Calculations on TaPt$_{3}$ in P4/mmm, no. 123 with HSE06 yield a cell volume per atom of 15.7 Å^3/atom. Measurements on TaPt3 (Pmmn) find a volume of 15.39 Å³/atom (diffraction).